With PBEsol, we obtain for AgCuAu (I4mm) (at 16 GPa) a volume of 13.8 Å³/atom. With PBE+D3(BJ)-ATM, we obtain for ZrNbO₄ (P4/mmm) a volume of 10.6 Å³/atom. With PBE+D3(BJ), we obtain for AlB₅N₅P (P3m1) a volume of 9.2 Å³/atom. Calculations on La3BiAl2O9 (P4/mmm) with PBEsol yield a volume of 12.8 Å³/atom. With r2SCAN, we obtain for NbMo₅N₆ (C2/m) (uniaxially strained by +3% along [001]) a volume of 10.3 Å³/atom. With r2SCAN+D3(BJ), we obtain for GaAlB₂N₄ (Cm) (under biaxial strain of -1% in the (100) plane) a volume of 8.1 Å³/atom. With r2SCAN, we obtain for Sr₃HfTi₂O₉ (P4/mmm) (under 16 GPa) a volume of 11.7 Å³/atom. Calculations on CsCuO2 (Cmcm) with LDA yield a volume of 20.1 Å³/atom. Experiment gives CsCuO2 (Cmcm) a volume of 21.59 Å³/atom (diffraction). With PBEsol, we obtain for Ti₂SnO (Cmmm) a volume of 15.3 Å³/atom. Calculations on TiTaSi₄ (F222) (uniaxially strained by +4.5% along [100]) with r2SCAN yield a volume of 14.7 Å³/atom. Calculations on Ge₂InSbTe₅ (P3m1) (uniaxially strained by +1.5% along [11̄00]) with rev-vdW-DF2 yield a volume of 31.2 Å³/atom. With PBEsol, we obtain for Cr3GaB4 (Pmmm) a volume of 8.5 Å³/atom. With MACE-MPA-0 (machine-learned potential), we obtain for L12-ordered Fe₃Au a volume of 13.5 Å³/atom. With PBE, we obtain for Zr₃RhCo₂Tl₃ (P6̄2c) a volume of 19.0 Å³/atom. With EAM (force field), we obtain for TiAl (P-6m2) (+2% biaxial strain in the (0001) plane) a volume of 17.0 Å³/atom. With LDA, we obtain for IrCu₆Al (R3̄m) a volume of 11.8 Å³/atom.